Simulation summary

Q: What does optB88-vdW give for Zn3In2O6 in R3m?
A: The calculated electronic band gap is 0.75 eV.
Experimentally, Zn3In2O6 (lamellar, wurtzite-type ZnO slabs interspersed with InO3 lamella, R-3m) has a band gap of 2.6 eV.

Task: estimate the AM05 result for Ti3Ru2Ga in P4/mmm.
Answer: calculated electronic band gap 0.00 eV

Task: estimate the r2SCAN result for IrGe$_2$ in I4/mcm, #140.
Answer: calculated electronic band gap 0.00 eV

Task: estimate the RS-DDH result for HgTlInSnI$_4$ in Cm, #8.
Answer: calculated electronic band gap 2.00 eV

Q: What does HSE06 give for NaZr$_2$BiTe$_2$ in R-3m, #166 (under an applied pressure of 3 GPa)?
A: The calculated electronic band gap is 0.00 eV.

Q: What does HSE06 give for ScO$_2$ in Immm, #71?
A: The calculated electronic band gap is 5.03 eV.

Q: What does mBEEF give for LaCuPdIn in R3m, #160 (in the LaPtPdIn lattice)?
A: The calculated electronic band gap is 0.00 eV.

Q: What does AM05 give for TlScF$_6$ in R-3, #148?
A: The calculated electronic band gap is 4.19 eV.

Task: estimate the RS-DDH result for wolframite InTaO$_4$.
Answer: calculated electronic band gap 5.85 eV

Task: estimate the r2SCAN result for AlB$_2$P$_2$As in Imm2, #44 (biaxial ε$_∥$ = +0.5%, (100) plane).
Answer: calculated electronic band gap 0.49 eV

Task: estimate the HSE06 result for Y$_2$Sc$_2$SeS$_3$ in Pm, #6.
Answer: calculated electronic band gap 0.00 eV

Q: What does HSE06 give for BaTa2As2O11 in R-3m (+2.4% biaxial strain in the (11-20) plane)?
A: The calculated electronic band gap is 4.33 eV.

Q: What does SCAN give for TaSi$_5$C$_4$Ge$_2$ in P3m1, #156?
A: The calculated electronic band gap is 0.00 eV.

Q: What does HSE06 give for NbC in Pm-3m, #221?
A: The calculated electronic band gap is 0.00 eV.
Experiment gives NbC (Fm-3m) a band gap of 0 eV (a metal, no gap).

Q: What does vdW-DF-cx give for BaAs$_2$Bi in C2/m, #12 (remark: doubtful: the gap is so narrow that the bands may be crossed or inverted)?
A: The calculated electronic band gap is 0.04 eV.

Q: What does DD-RSH-CAM give for LaSc$_2$H$_3$At$_6$ in Cm, #8 (in the LaSc$_2$F$_3$At$_6$ lattice)?
A: The calculated electronic band gap is 3.15 eV.

Q: What does PBEsol give for Ca$_2$AuZn$_3$ in Cm, #8?
A: The calculated electronic band gap is 0.00 eV.

Task: estimate the PBEsol+SOC result for TiRh$_2$ in P2/m, #10.
Answer: calculated electronic band gap 0.00 eV

Task: estimate the PBEsol+DMFT result for Mn$_2$NiPt$_9$ in P-3m1, #164 (biaxial ε$_∥$ = +2.4%, (0001) plane).
Answer: calculated electronic band gap 0.00 eV

Task: estimate the HSE06 result for K$_2$TiTaO$_6$ in Fm-3m, #225.
Answer: calculated electronic band gap 0.00 eV

Q: What does r2SCAN give for Ti4Ru3Cu in Pmmm (on the lattice of Ti4Co3Cu)?
A: The calculated electronic band gap is 0.00 eV.

Q: What does SCAN give for MgTiRhGa in F-43m?
A: The calculated electronic band gap is 0.88 eV.

Task: estimate the HSE06 result for vacancy-ordered double perovskite Cs$_2$PtBr$_6$.
Answer: calculated electronic band gap 2.38 eV
As measured, it has an optical gap of 1.88 eV (powder).

Q: What does HSE06 give for Cs2PdF6 in P-3m1?
A: The calculated electronic band gap is 4.37 eV.

Q: What does HISS give for HgZn3S2Se2 in Cmm2?
A: The calculated electronic band gap is 2.30 eV.

Q: What does HSE06 give for Ag$_5$InO$_4$ in P2/m, #10?
A: The calculated electronic band gap is 0.00 eV.

Task: estimate the HSE06 result for hcp Co in P6$_3$/mmc, #194 (remark: doubtful: it relaxed to a cell whose proportions differ from the given one's by over 8%).
Answer: calculated electronic band gap 0.00 eV
As measured, it has a band gap of 0 eV (a metal, no gap).

Q: What does HSE06 give for ordered Ba$_{0.5}$Ca$_{0.5}$O$_2$ in C2/m, #12?
A: The calculated electronic band gap is 4.31 eV.

Task: estimate the HSE06 result for BaCa$_4$Cd in P4/mmm, #123 (biaxial ε$_∥$ = -1.5%, (001) plane).
Answer: calculated electronic band gap 0.00 eV

Task: estimate the r2SCAN result for Al$_3$NP$_2$ in P6$_3$mc, #186 (under an applied pressure of 7.5 GPa).
Answer: calculated electronic band gap 0.65 eV

Q: What does PBEsol give for Zr$_2$NbCN in C2, #5?
A: The calculated electronic band gap is 0.00 eV.

Task: estimate the HSE06+D3 result for AsOF in P-1 (at 2 GPa).
Answer: calculated electronic band gap 4.85 eV